Calculated properties

Calculations on Ca2Pt3Zn (R-3m) with mBEEF yield a calculated band gap E_g of 0.00 eV. Calculations on Hf2PtS6 (P-3m1) with rVV10 yield a calculated minimum direct band gap of 1.330 eV. With HSE06 hybrid DFT, we obtain for Sn4S7Se (R3m) (at 3 GPa) a calculated band gap E_g of 1.69 eV. Calculations on Ba2CuO3 (Immm) (+1% uniaxial strain along [001]) with HSE06 hybrid DFT yield a calculated band gap E_g of 0.00 eV. Calculations on K3AlP2 (Ibam) with r2SCAN meta-GGA yield a V/N of 28.9 Å³ per atom. When K3AlP2 (P-1) is measured, the volume is 29.67 Å³/atom (diffraction). With r2SCAN meta-GGA, we obtain for Ca2CuAuO4 (P4/mmm) a ρ of 6.061 g/cm³, an average nearest-neighbor distance of 2.049 Å, a unit-cell edge length a of 3.589 Å, a c lattice constant of 8.608 Å and a Ca-site bond length averaged over the 8 nearest neighbours of 2.551 Å. Calculations on ordered Cs0.5Na0.5Cl (P4/nmm) with DFT (PBEsol) yield a static dielectric constant of 8.6. With HSE12s, we obtain for Cu2CdSnSe2Te2 (Fmm2) (remark: doubtful) a calculated band gap E_g of 0.69 eV. Calculations on Zn5Ag (P4/mmm) with HISS (remark: without LO-TO splitting) yield a highest-frequency Γ mode without LO–TO splitting of 174 cm⁻¹. With HSE06 hybrid DFT, we obtain for Ru5NiAl6 (P4/mmm) a calculated band gap E_g of 0.00 eV. With DD-RSH-CAM, we obtain for Mg2C3 (C2/m) (+3.6% uniaxial strain along [001], other dimensions held) a calculated minimum direct band gap of 3.086 eV. With HSE06 hybrid DFT, we obtain for Na2WO2F4 (C2/m) a calculated minimum direct band gap of 4.347 eV. With MS-B86bl, we obtain for CaSiAs2 (I-42d) a ΔE_f of -0.58 eV per atom. With DFT-LDA, we obtain for MoMnAl (I4mm) a near-Fermi-level density of states (DOS, window half-width ≈ 0.2 eV) of 0.446 states/eV per atom and an average Fermi velocity of 3.541 10⁵ m/s. With r2SCAN meta-GGA, we obtain for Ti2CuAl3 (R-3m) (+0.75% biaxial strain in the (11-20) plane) (remark: without LO-TO splitting) a highest-frequency Γ mode without LO–TO splitting of 528 cm⁻¹. Calculations on Ge2SSe3 (Cm) (-3.6% biaxial strain in the (001) plane, other dimensions held) with PBEsol+D3(BJ) yield an energy relative to the unstrained structure of 18.87 meV/atom and an average in-plane normal stress (+ tensile, − compressive) of -3.407 GPa. With rSCAN, we obtain for ruthenium oxide (P4_2/mnm) a near-Fermi-level density of states (DOS, window half-width ≈ 0.2 eV) of 0.523 states/eV per atom. Calculations on Fr2NbSeCl5 (I4mm) (+3% uniaxial strain along [001], other dimensions held) with DFT (PBEsol) yield an energy relative to the unstrained structure of 1.235 meV/atom and a uniaxial stress σ (positive in tension) of 0.405 GPa. With HSE06 hybrid DFT, we obtain for η-AuSn4 (Ccce) (+1.6% uniaxial strain along [001]) a near-Fermi-level density of states (DOS, window half-width ≈ 0.2 eV) of 0.395 states/eV per atom, an energy relative to the unstrained structure of 1.319 meV/atom and a uniaxial stress σ (positive in tension) of 1.103 GPa. Calculations on Ba2Mg2Se3S (Pmm2) with DD-r²SCANH yield a calculated band gap E_g of 3.57 eV. Calculations on LaSc2Al3 (P4/mmm) with PET-OMat-S (machine-learned potential) yield a V/N of 21.8 Å³ per atom. With HSE06 hybrid DFT, we obtain for Sr3CaSn2O8 (Pm) a polycrystalline transverse sound velocity of 3.254 km s⁻¹ and a Debye temperature derived from elastic moduli of 445.0 K. With LAK, we obtain for Sr2CaInO (P4/mmm) a calculated band gap E_g of 0.00 eV. With DFT (PBEsol), we obtain for YScGe2O7 (C2) (-0.8% biaxial strain in the (001) plane) a lowest zone-center optical phonon frequency (negative if imaginary) of 69.54 cm⁻¹. With r2SCAN meta-GGA, we obtain for Na4AuI2Cl (P2/m) (remark: without LO-TO splitting) a highest-frequency Γ mode without LO–TO splitting of 195 cm⁻¹. With SevenNet-0 (machine-learned potential), we obtain for Ga4PAs2Sb (I-4) (-2% uniaxial strain along [110]) an energy relative to the unstrained structure of 1.913 meV/atom and a uniaxial stress σ (positive in tension) of -1.271 GPa. Calculations on Cd4SnGeO8 (C2/m) (+1.5% biaxial strain in the (010) plane, other dimensions held) with TASK yield a calculated minimum direct band gap of 1.635 eV. With r2SCAN meta-GGA, we obtain for cubic ruthenium ditelluride (at 1 GPa) an incompressibility of 126 GPa. With DFT (PBEsol), we obtain for Al3P2As (P-4m2) an elastic constant C13 of 62.23 GPa, an elastic constant C33 of 119.8 GPa, an elastic constant C44 of 56.56 GPa, a Poisson's ratio (Voigt–Reuss–Hill average) of 0.274, an empirical Vickers hardness estimate of 6.584 GPa and an aggregate compressional wave velocity V_P of 7.026 km s⁻¹. Calculations on ZrCu2Sn2 (I4/mmm) with OFR2 yield a V/N of 18.6 Å³ per atom. With r2SCAN meta-GGA, we obtain for dizirconium carbide (P-3m1) (remark: without LO-TO splitting) a highest-frequency Γ mode without LO–TO splitting of 541 cm⁻¹. Calculations on Cu2Al2SeSTe2 (C2) with PBEsol+D3 yield a calculated band gap E_g of 0.73 eV.